[rMS-RPBEl] NpCo2Si2 (I4/mmm) (remark: not the ground state): average volume per atom = 14 Å^3/atom
[rev-vdW-DF2] trigonal HgCl2 (mercuric chloride) (P-3m1) (remark: doubtful: two programs disagree under rev-vdW-DF2): average volume per atom = 26 Å^3/atom; vs expt.: HgCl2 (Pnma): volume = 27.37 Å³/atom (diffraction)
[PBEsol] L10 NbIr, -0.8% (100) biaxial strain: average volume per atom = 15 Å^3/atom; vs expt.: unstrained NbIr (P4/mmm): volume = 15.65 Å³/atom (diffraction)
[GFN1-xTB (tight binding)] trigonal ordered In0.5Ga0.5P (P3m1), -1.5% (0001) biaxial strain: average volume per atom = 24 Å^3/atom
[r2SCAN] rhombohedral MgSe2 (R-3m): average volume per atom = 25 Å^3/atom
[HSE06] tetragonal Ba6MgLi (I4/mmm): average volume per atom = 56 Å^3/atom
[GFN1-xTB (tight binding)] trigonal Pb5SnSe6 (P-3m1), uniaxial [0001] strain of +1%: average volume per atom = 25 Å^3/atom
[r2SCAN] Ta2TiSiC4 (P3m1), P3m1 order with 40% unlike pairs: average volume per atom = 13 Å^3/atom
[PET-OMAD-S (machine-learned potential)] Zr4TiMg5 (P4/mmm), +1% biaxial strain in the (001) plane: average volume per atom = 21 Å^3/atom
[MACE-MPA-0 (machine-learned potential)] orthorhombic Sc4CoPt3 (Pmm2) (remark: doubtful: it relaxed to a cell whose proportions differ from the given one's by over 8%): average volume per atom = 18 Å^3/atom
[HSE06] orthorhombic Rh6ZnPt (Cmmm): average volume per atom = 14 Å^3/atom
[PET-MAD-S 1.6+D3(BJ) (machine-learned potential)] orthorhombic CsLaCdS3 (Cmcm): average volume per atom = 30 Å^3/atom
[rev-vdW-DF2] MoTe2 (P-6m2), at 2 GPa: average volume per atom = 25 Å^3/atom; vs expt.: MoTe2 (P63/mmc) at ambient pressure: volume = 24.96 Å³/atom (diffraction)
[PBEsol] triclinic BeK2SiTeSe3 (P1): average volume per atom = 27 Å^3/atom
[SevenNet-l3i5 (machine-learned potential)] orthorhombic ordered Mg0.5Cd0.5O (Pmmn): average volume per atom = 12 Å^3/atom
[rVV10] C10H10Br2N2Pd (C2/m): average volume per atom = 12 Å^3/atom
[r2SCAN] tetragonal Nb5Au3 (P4/mmm): average volume per atom = 18 Å^3/atom
[PET-OMat-S (machine-learned potential)] tetragonal YTi2N3 (I4/mmm), +1% (001) biaxial strain: average volume per atom = 12 Å^3/atom
[r2SCAN+D3(BJ)] triclinic C4H20B4Cl2N2O6 (P-1), P = 0.5 GPa: average volume per atom = 9 Å^3/atom
[PBEsol] Y4PdNi2Zn (R-3m): average volume per atom = 20 Å^3/atom
[SevenNet-l3i5 (machine-learned potential)] Ga2Sc3N5 (C2/m): average volume per atom = 11 Å^3/atom
[PBEsol] hexagonal CoWAs2 (P63/mmc): average volume per atom = 15 Å^3/atom
[r2SCAN] Sn6Al2PN (C2/m): average volume per atom = 22 Å^3/atom
[r2SCAN+D3(BJ)] monoclinic Zr2SnSSe5 (Cm), -0.8% (001) biaxial strain: average volume per atom = 25 Å^3/atom